r²SCAN+rVV10 predicts that B2 LiMg (Pm-3m) has a ρ_calc of 1.29 g/cc, a cohesive energy per atom of 1.77 eV atom⁻¹ and a N(EF) of 0.393 per eV per atom. r²SCAN predicts that CoIr₃ (Pm3̄m, #221) has a maximum local moment m_max of 2.04 μB, a magnetisation μ0M of 0.00 T, a spin polarization ratio at the Fermi energy (absolute value) of 0.0 % and an energy of the lowest non-ferromagnetic order relative to the ferromagnetic state of -56 meV per magnetic atom. GGA-PBE predicts that CsCu₃Au₆ (Cmmm, #65) has a formation energy from the elements of 0.0 eV atom⁻¹. r²SCAN gives Gd3O4Br (P4/mmm) a theoretical Eg of 1.8 eV. HSE gives barium arsenide (Ba₃As₂) (Cmcm, #63) a theoretical direct band gap of 0.07 eV. HSE gives Li3IrF6 (R3) a theoretical Eg of 4.9 eV. r²SCAN predicts that a (1 0 0) slab of Ca₆AlSbO₂ (P4/mmm, #123) has a surface energy σ of 0.8 J/m². r²SCAN+rVV10 predicts that a (213̄0) slab of BaAuH (P6₃/mmc, #194) has a surface energy σ of 0.6 J/m². GGA-PBE predicts that thallium monosulfide (TlS) (Fm3̄m, #225) has a formation energy from the elements of -0.2 eV atom⁻¹. In experiments on TlS (I4/mcm), the formation enthalpy is -52.72 kJ/mol (298 K). r²SCAN predicts that paraelectric barium aluminate has a ρ_calc of 4.07 g/cc and a cohesive energy per atom of 6.26 eV atom⁻¹. Experiment gives BaAl2O4 (P63) a density of 3.99 g/cm³. HSE06 multiphonon and radiative capture coefficients in Shockley-Read-Hall statistics predicts that Ca–P in 8 nm of Al2Ga17In17N36 has a base-10 logarithm of the SRH lifetime τ_SRH of -8.24 s. GGA-PBE gives HO–Si(O)(O)–O–Si–Br dimers at +1% strain a sum of the strain and steric energies of 0.28 eV per dimer and an IP of 5.05 eV. r²SCAN predicts that EuAl₂Ge₂ (P3̄m1, #164) has a ρ_calc of 5.27 g/cc, a cohesive energy per atom of 3.94 eV atom⁻¹ and a N(EF) of 0.27 per eV per atom. r²SCAN gives tungsten (W) a K0 of 322 GPa. When it is measured, the bulk modulus is 310 GPa (bcc, 298 K). GGA-PBE gives the (0001) surface of LaRu2 (P63/mmc) a surface energy σ of 1.3 J/m². Our DFT code (PBEsol) gives Si: silicon with 4 O added and 1 Si removed, structure bcf387 an E_rel (start = 0) of -1.40 eV. VASP (PBEsol) gives WSe₂ with Ta impurities at 10^20.7 cm⁻³, grown at 900 °C under conditions corresponding to 0.5 on a scale from anion-poor (0) to anion-rich (1) (remark: in holes, at the solubility limit) a log₁₀(doping limit/cm⁻³) of 21.10. evGW0 gives SrCa7O8 (Fm-3m) a theoretical Eg of 6.7 eV. r²SCAN gives ThOsSi₃ (I4mm, #107) a formation energy from the elements of -0.7 eV atom⁻¹. r²SCAN+rVV10 gives Cs₂CaMgCl₆ (P3̄m1, #164) a volume of 30 Å3/atom. r²SCAN+rVV10 predicts that Y₅H₇Se₄ (R3m, #160) has a formation energy from the elements of -1.4 eV atom⁻¹. r²SCAN gives orthorhombic samarium fluoride a formation energy from the elements of -4.5 eV atom⁻¹. Experiment gives it a formation enthalpy of -1669 kJ/mol (298.15 K, calorimetry). r²SCAN gives Ba2CuO2Cl (R-3m) a formation energy from the elements of -2.4 eV atom⁻¹. RPBE gives a (1 0 1) slab of NdNiAl (Pnma, #62) an E_ads(N) from RPBE of -1.05 eV. Our DFT code (PBE) gives the HfN-gated stack (high-k: 2.2 nm HfO₂, IL: 0.7 nm SiO₂) with 3 C in the O plane a Vth of 0.295 V, a log10 gate leakage of -5.71 A/cm², a Φm,eff of 4.51 eV and an ideal work of separation of 8.74 J/m². r²SCAN predicts that Ni₃As₂S₂ (P3̄m1, #164) has a volume of 15 Å3/atom. r²SCAN predicts that Nb₄FeP (P4/mcc, #124) has a maximum local moment m_max of 1.83 μB, a magnetisation μ0M of 0.16 T, a spin polarization ratio at the Fermi energy (absolute value) of 1 % and an energy of the lowest non-ferromagnetic order relative to the ferromagnetic state of 17 meV per magnetic atom. r²SCAN+U, at the ground state's structure predicts that KBa2Br5 (P21/c) has an estimated energy gap from the Eu²⁺ 5d level to the bottom of the conduction band of 0.81 eV. HSE predicts that aluminum antimonide (AlSb) has a theoretical Eg of 1.8 eV. When AlSb (F-43m) is measured, the band gap is 1.6 eV (zincblende, 0 K). GGA-PBE gives a (0 0 1) slab of Th₃S₂ (I4/mmm, #139) a surface energy σ of 0.6 J/m². r²SCAN gives LiRhIrSi₂ (P4/nmm, #129) a formation energy from the elements of -0.7 eV atom⁻¹. r²SCAN gives CaNd2N2Se (P63/mmc) (remark: 4f moments left out) a net spin moment of 0.0 μB/atom.